DFT results

Within DFT-HSE06, Ag₂Al (Cmcm) is found to have a calculated band gap of 0.0 eV. ordered PdNi₂Zn₀.₅Cd₂.₅ (I4/mmm) was studied in DFT-HSE06, where its V/N equals 15 Å³ per atom. Within DFT-r2SCAN, Cl₃H₄NPb (R3) (under 12 GPa pressure) is found to have a V/N of 14 Å³ per atom. ordered Mg₀.₇₅Cd₀.₂₅Te₀.₅S₀.₅ (Cmm2) was studied in vdW-DF3-opt2, where its calculated band gap equals 1.3 eV. C40 tantalum digermanide was studied in DFT-HSE06, where its calculated band gap equals 0.0 eV. Experiment gives it a band gap of 0 eV (C40, a metal, no gap). Al₂Ga₂In₃Sb₇ (I4̄m2) was studied in TPSS (remark: doubtful: it includes the strain energy of another functional's geometry), where its ΔE_f equals -0.1 eV atom⁻¹. Within rev-vdW-DF2, barium metaniobate (C2/m) is found to have an electron band mass of 1.07 m₀. Within rSCAN, AgLaZn₂ (Fm3̄m) is found to have a calculated band gap of 0.0 eV. CGe₆Si (P3m1) was studied in DFT-r2SCAN, where its mean density of states in a window of roughly ±0.2 eV centred on E_F equals 0.059 states/eV per atom. Within DFT-r2SCAN, MgPbAsP (I212121) is found to have a directionally averaged hole effective mass (harmonic mean) of 0.143 m₀. Ag2LiRhH6 (Fm-3m) was studied in DFT (LDA), where its ΔE_f equals -0.1 eV atom⁻¹. AlMnNiRu (F4̄3m) (+2.25% [001] uniaxial strain, lateral dimensions fixed) was studied in DFT-PBEsol, where its mean density of states in a window of roughly ±0.2 eV centred on E_F equals 0.669 states/eV per atom, its average Fermi velocity equals 1.552 10⁵ m/s, its DOS spin polarization near E_F equals 73.42 %, its max. atomic spin moment m_s equals 3.147 μ_B, its total energy per atom referenced to zero strain equals 5.358 meV atom⁻¹ and its longitudinal stress in uniaxial tension (+) or compression (−) equals 5.976 GPa. monoclinic HfO2 (P21/c) (-2.4% uniaxial strain along [100]) was studied in DFT-r2SCAN, where its V/N equals 11 Å³ per atom. As measured, unstrained HfO2 (P21/c) has a volume of 11.53 Å³/atom (diffraction). Within DFT-HSE06, BaFLaS₂ (P4/nmm) (remark: without LO-TO splitting) is found to have a maximum zone-center phonon frequency (no LO-TO splitting) of 376 cm⁻¹. ordered Mg₀.₅Zn₀.₅O (Pmn2₁) (biaxial ε_∥ = +1.6%, (001) plane) was studied in optPBE-vdW, where its V/N equals 13 Å³ per atom. Within rSCAN, GeInSb (P6₃mc) is found to have a V/N of 27 Å³ per atom.